PET-OMAD-S+D3(BJ) (machine-learned potential) predicts that Cl$_{3}$F [Cmc2$_{1}$, No. 36] (at 8 GPa) has a volume of 17 Å³/atom.
DFT-r2SCAN gives BaCa2S3 [Immm] a volume of 27 Å³/atom.
MACE-MPA-0 (machine-learned potential) gives La$_{2}$AgGa$_{3}$ [P3m1, No. 156] (at 1.5 GPa) a volume of 23 Å³/atom.
vdW-DF3-opt2 gives TiZrTaSe$_{6}$ [P3m1, No. 156] a volume of 22 Å³/atom.
BLYP predicts that W$_{2}$N (ditungsten nitride) [P6$_{3}$/mmc, No. 194] (+0.8% biaxial strain in the (0001) plane) has a volume of 13 Å³/atom.
r2SCAN+rVV10 predicts that MnAg$_{2}$AuS$_{4}$ [I$\bar{4}$2m, No. 121] (+0.5% biaxial strain in the (001) plane) has a volume of 21 Å³/atom.
HSE06+D3(BJ) predicts that 1T-vanadium diselenide [P$\bar{3}$m1, No. 164] (+0.8% biaxial strain in the (0001) plane) has a volume of 19 Å³/atom.
DFT-PBEsol gives γ-CsPbI3 [Pnma] a volume of 44 Å³/atom. Measurements on it find a volume of 44.39 Å³/atom (293 K, diffraction).
r2SCAN+D3(BJ)-ATM gives LiAsF$_{6}$ (lithium hexafluoroarsenate) [Fm$\bar{3}$m, No. 225] a volume of 13 Å³/atom.
HSE06+D3(BJ) gives SnNI [P4/nmm, No. 129] a volume of 22 Å³/atom.
r2SCAN+rVV10 gives KFe$_{2}$IO$_{6}$ [R3, No. 146] a volume of 13 Å³/atom.
PET-OMat-S (machine-learned potential) gives ZrVC [P2$_{1}$/m, No. 11] a volume of 14 Å³/atom.
GFN1-xTB (tight binding) predicts that PbGe$_{5}$SiC [Pmm2, No. 25] has a volume of 23 Å³/atom.
LC-ωPBE gives SrBaSSe [R3m] a volume of 31 Å³/atom.
DFT-PBEsol gives MgPt2Zn3 [Cmmm] a volume of 16 Å³/atom.
TM predicts that CaLuS$_{2}$ [P4/mmm, No. 123] has a volume of 20 Å³/atom.
DFT-r2SCAN predicts that GaAlB$_{2}$N$_{4}$ [R3m, No. 160] (at 3 GPa) has a volume of 8 Å³/atom.
PET-OMat-S+D3(BJ) (machine-learned potential) predicts that YVS$_{4}$ [P$\bar{1}$, No. 2] (at 3 GPa) has a volume of 21 Å³/atom.
r2SCAN+rVV10 predicts that Zr$_{3}$AgAu$_{5}$Al$_{3}$ [Imm2, No. 44] has a volume of 18 Å³/atom.
DFT-r2SCAN gives SrAg$_{2}$Si$_{2}$ [I4/mmm, No. 139] a volume of 20 Å³/atom. As measured, SrAg2Si2 (I4/mmm) has a volume of 20.11 Å³/atom (diffraction).
PET-OMat-S (machine-learned potential) predicts that La$_{2}$PtPdP$_{2}$ [P$\bar{6}$m2, No. 187] (+2% biaxial strain in the (0001) plane) has a volume of 22 Å³/atom.
SCAN gives Hf$_{2}$TiCN$_{2}$ [I4/mmm, No. 139] a volume of 11 Å³/atom.
DFT-r2SCAN gives Hg$_{4}$SSe$_{2}$Te [I$\bar{4}$2m, No. 121] a volume of 30 Å³/atom.
DFT-PBEsol predicts that Pd2Si [P-62m] has a volume of 14 Å³/atom. When it is measured, the volume is 13.94 Å³/atom (diffraction).